At the rVV10 level, C6H3Cl2NO2 (space group P21/m) (at 4 GPa) (remark: without LO-TO splitting) shows a highest-frequency Γ mode without LO–TO splitting of 3184 1/cm. According to PET-OMAD-S (machine-learned potential), V3WTi2C6 (space group P-3m1) (remark: without LO-TO splitting) has a highest-frequency Γ mode without LO–TO splitting of 718 1/cm. According to PET-OMAD-S+D3(BJ) (machine-learned potential), SrCaMgPAs (space group Cmc2_1) (remark: without LO-TO splitting) has a highest-frequency Γ mode without LO–TO splitting of 358 1/cm. At the vdW-DF3-opt2 level, Ba3Mg2Cu2Bi4 (space group P-3m1) (remark: without LO-TO splitting) shows a highest-frequency Γ mode without LO–TO splitting of 230 1/cm. At the rVV10 level, C6H4S4 (space group P-1) (at p = 1 GPa) (remark: without LO-TO splitting) shows a highest-frequency Γ mode without LO–TO splitting of 3151 1/cm. According to SevenNet-0 (machine-learned potential), TlMnF6 (space group R-3) (remark: without LO-TO splitting) has a highest-frequency Γ mode without LO–TO splitting of 435 1/cm. According to PET-OMat-S (machine-learned potential), Hf4Ru3Co (space group Pmmm) (remark: without LO-TO splitting) has a highest-frequency Γ mode without LO–TO splitting of 192 1/cm. At the DFT-LDA level, C5Cl2BrI2N (space group P21/c) (remark: without LO-TO splitting) shows a highest-frequency Γ mode without LO–TO splitting of 1526 1/cm. At the EAM (force field) level, FeCo3 (space group P6_3/mmc) (remark: without LO-TO splitting) shows a highest-frequency Γ mode without LO–TO splitting of 310 1/cm. At the SevenNet-0 (machine-learned potential) level, MnIr2 (space group Cmcm) (remark: not the ground state; without LO-TO splitting) shows a highest-frequency Γ mode without LO–TO splitting of 221 1/cm. According to PET-OMat-S (machine-learned potential), Hf3ScBi2 (space group P-4m2) (remark: without LO-TO splitting) has a highest-frequency Γ mode without LO–TO splitting of 229 1/cm. At the MACE-MPA-0 (machine-learned potential) level, Lu3ZrRu4 (space group C2/m) (remark: without LO-TO splitting) shows a highest-frequency Γ mode without LO–TO splitting of 171 1/cm. According to PET-MAD-S 1.6+D3(BJ) (machine-learned potential), KrF3 (space group P2_1/c) (at p = 1 GPa) (remark: without LO-TO splitting) has a highest-frequency Γ mode without LO–TO splitting of 606 1/cm. At the DFT (PBEsol) level, W2B3 (space group Cmcm) (remark: without LO-TO splitting) shows a highest-frequency Γ mode without LO–TO splitting of 822 1/cm. According to DFT (PBEsol), LaCo2Ge2 (space group I4/mmm) (remark: without LO-TO splitting) has a highest-frequency Γ mode without LO–TO splitting of 287 1/cm. According to MACE-MPA-0 (machine-learned potential), Cd7In3O2 (space group Cmmm) (remark: without LO-TO splitting) has a highest-frequency Γ mode without LO–TO splitting of 414 1/cm. According to SevenNet-l3i5 (machine-learned potential), LaPb2 (space group Cmmm) (remark: doubtful: it relaxed to a cell whose proportions differ from the given one's by over 8%; without LO-TO splitting) has a highest-frequency Γ mode without LO–TO splitting of 111 1/cm. As measured, InP (zinc blende, F-43m) has a highest zone-centre phonon of 305 cm⁻¹ (single crystal, 300 K, Raman scattering). According to DFT (PBEsol), rock-salt indium phosphide (space group Fm-3m) (remark: without LO-TO splitting) has a highest-frequency Γ mode without LO–TO splitting of 172 1/cm. At the PET-MAD-S 1.6 (machine-learned potential) level, Pb2AgCuS2F2 (space group P-4m2) (remark: without LO-TO splitting) shows a highest-frequency Γ mode without LO–TO splitting of 287 1/cm. According to MACE-MPA-0 (machine-learned potential), Fe3RhPt2 (space group P3m1) (remark: without LO-TO splitting) has a highest-frequency Γ mode without LO–TO splitting of 238 1/cm. According to SevenNet-0 (machine-learned potential), Sb4Al3PAs6 (space group R3m) (remark: doubtful: it relaxed to a cell whose proportions differ from the given one's by over 8%; without LO-TO splitting) has a highest-frequency Γ mode without LO–TO splitting of 400 1/cm. According to DFT (PBEsol), Fe2Co2Pd3 (space group R3m) (remark: without LO-TO splitting) has a highest-frequency Γ mode without LO–TO splitting of 272 1/cm. At the MACE-MPA-0 (machine-learned potential) level, AgMnTiS4 (space group Imma) (remark: without LO-TO splitting) shows a highest-frequency Γ mode without LO–TO splitting of 343 1/cm. At the SevenNet-0 (machine-learned potential) level, Ag2MgGeS2Se2 (space group Fmm2) (remark: without LO-TO splitting) shows a highest-frequency Γ mode without LO–TO splitting of 317 1/cm. According to MACE-MPA-0+D3(BJ) (machine-learned potential), CsRbLi2SnO4 (space group P-1) (remark: without LO-TO splitting) has a highest-frequency Γ mode without LO–TO splitting of 649 1/cm. According to PET-OMat-S (machine-learned potential), TiAl2Pt (space group P4/mmm) (remark: without LO-TO splitting) has a highest-frequency Γ mode without LO–TO splitting of 372 1/cm. According to SevenNet-0 (machine-learned potential), Ta2WCo5 (space group Pmmm) (remark: without LO-TO splitting) has a highest-frequency Γ mode without LO–TO splitting of 201 1/cm. According to hybrid DFT (HSE06), FeCo2Pb (space group Fm-3m) (remark: without LO-TO splitting) has a highest-frequency Γ mode without LO–TO splitting of 189 1/cm. At the MACE-MPA-0 (machine-learned potential) level, ZrTaNb (space group P3m1) (remark: without LO-TO splitting) shows a highest-frequency Γ mode without LO–TO splitting of 135 1/cm. At the DFT (PBEsol) level, SnCdZnSe3 (space group Imm2) (remark: without LO-TO splitting) shows a highest-frequency Γ mode without LO–TO splitting of 198 1/cm. At the DFT (PBEsol) level, YPt2Ge2 (space group P4/nmm) (at p = 12 GPa) (remark: without LO-TO splitting) shows a highest-frequency Γ mode without LO–TO splitting of 318 1/cm. According to MACE-MPA-0 (machine-learned potential), MnPt2Ni5 (space group Cmmm) (remark: without LO-TO splitting) has a highest-frequency Γ mode without LO–TO splitting of 251 1/cm.